Computed values

PBEsol predicts that a sheet of Pb2SSe (+0.5% biaxial strain in its plane) has an average nearest-neighbor distance of 2.718 Å, a thickness between the outermost atoms of 2.769 Å, a d_min(Se–first shell) of 2.772 Å and a maximum first-shell bond length around selenium of 3.049 Å.

r²SCAN predicts that Pb7SeTe6 [C2/m, monoclinic] (remark: doubtful: it includes the strain energy of another functional's geometry) has a heat of formation of -0.5 eV per atom.

GFN1-xTB (tight binding) gives AlGaP2 [P-4m2, tetragonal] (-0.75% [110] uniaxial strain) (remark: without LO-TO splitting) a highest phonon wavenumber at q = 0 (without LO–TO splitting) of 371 1/cm.

PBEsol predicts that CdSeO3 [Pnma, orthorhombic] (under biaxial strain of +2.4% in the (010) plane) has a unit-cell edge length a of 6.419 Å, a b-axis lattice constant of 7.835 Å, a unit-cell edge length c of 5.441 Å, a density ρ of 5.811 g/cm3, an average nearest-neighbor distance of 1.848 Å and a d_min(Se–first shell) of 1.734 Å. In the lab, CdSeO3 (Pnma) shows a = 6.277, b = 8.085, c = 5.294 Å (298 K, diffraction, on the paper's own axes).

PBE gives Sc3FeSi2 [Pnma] a largest local magnetic moment (spin contribution) of 0.000 μB.

PBE predicts that trigonal Te [P3121] (-0.75% biaxial strain in the (0001) plane) has a calculated E_gap of 0.0 eV. Measurements on unstrained Te (P3221) find a band gap of 0.33 eV.

PBE predicts that Zr3Ti3In2C2 [P4mm] has a heat of formation of -0.5 eV per atom.

LDA predicts that SrCaSn2O6 [I-42m] has an average volume per atom of 12 Å^3/atom.

LDA predicts that PbZnS2 [Cm] (-0.75% biaxial strain in the (010) plane) has a harmonic mean of the directional hole effective masses of 0.401 m0.

MACE-MPA-0 (machine-learned potential) predicts that LiHfZr2 [Pmm2, orthorhombic] (+0.75% [001] uniaxial strain) has an average volume per atom of 22 Å^3/atom.

WC predicts that AlGa2P3 [Imm2, orthorhombic] (at 8 gigapascals) has an average volume per atom of 19 Å^3/atom.

r²SCAN predicts that RuPBr [P-6m2, hexagonal] (at 0.5 gigapascals) has a net spin moment of 0.6 μB per atom.

LDA gives BaSrZr2O6 [Pmm2, orthorhombic] (uniaxial strain ∥ [001]: +2.4%, transverse dimensions constant) a ΔE vs. the undeformed cell of 5.793 meV atom⁻¹ and a uniaxial stress (tension positive) of 5.443 GPa.

PBEsol predicts that SnGeO4 [Pnc2, orthorhombic] has an average volume per atom of 11 Å^3/atom.

HSE06@PBE predicts that LaYAl2O6 [I-42m, tetragonal] (uniaxial strain ∥ [100]: +1.6%, transverse dimensions constant) has a calculated E_gap of 5.5 eV.

revTPSS gives Fe2CoNi2 [I4mm, tetragonal] a D(E) averaged from about 0.2 eV below to about 0.2 eV above E_F of 0.854 states/eV per atom, a spin polarisation near the Fermi level of -53.03 % and a largest local magnetic moment (spin contribution) of 2.491 μB.

RPBE gives SnSi3 [R3m, rhombohedral] (+3% [0001] uniaxial strain) (remark: without LO-TO splitting) a highest phonon wavenumber at q = 0 (without LO–TO splitting) of 434 1/cm.

vdW-DF2 gives CoCu3 [R-3m] an average volume per atom of 13 Å^3/atom.

HSE06@PBE gives an isolated sheet of PtTe2 a calculated E_gap of 1.0 eV.

optB86b-vdW predicts that CsRb [P4/mmm] (-3.6% biaxial strain in the (001) plane, other dimensions held) has a D(E) averaged from about 0.2 eV below to about 0.2 eV above E_F of 0.984 states/eV per atom, an average electron speed at the Fermi level of 4.392 10⁵ m/s, a ΔE vs. the undeformed cell of 5.061 meV atom⁻¹ and a half-trace of the in-plane stress tensor (compression negative) of -0.234 GPa.

MACE-MPA-0 (machine-learned potential) gives AlNbO4 [I41/a] (remark: without LO-TO splitting) a highest phonon wavenumber at q = 0 (without LO–TO splitting) of 747 1/cm.

PBE predicts that MnFe3Pd2Pt2 [P4mm, tetragonal] (-3.6% [001] uniaxial strain) has a D(E) averaged from about 0.2 eV below to about 0.2 eV above E_F of 0.749 states/eV per atom, a spin polarisation near the Fermi level of -56.35 %, a largest local magnetic moment (spin contribution) of 3.721 μB, a ΔE vs. the undeformed cell of 8.923 meV atom⁻¹ and a uniaxial stress (tension positive) of -5.007 GPa.

r²SCAN predicts that an isolated sheet of MoS2 (in the TaS2 lattice) has a calculated direct gap E_g,dir of 1.292 eV.

PBEsol gives an isolated sheet of PtPI (biaxial strain ε_∥ = +4%) (remark: doubtful) an electron affinity of 3.9 eV.